How well do first-principles methods describe K3Eu(PO4)2 (P21/m)?

Volume. Measurements give 14.08 Å³/atom (diffraction). Calculations give 14.18 Å³/atom with DFT (r2SCAN).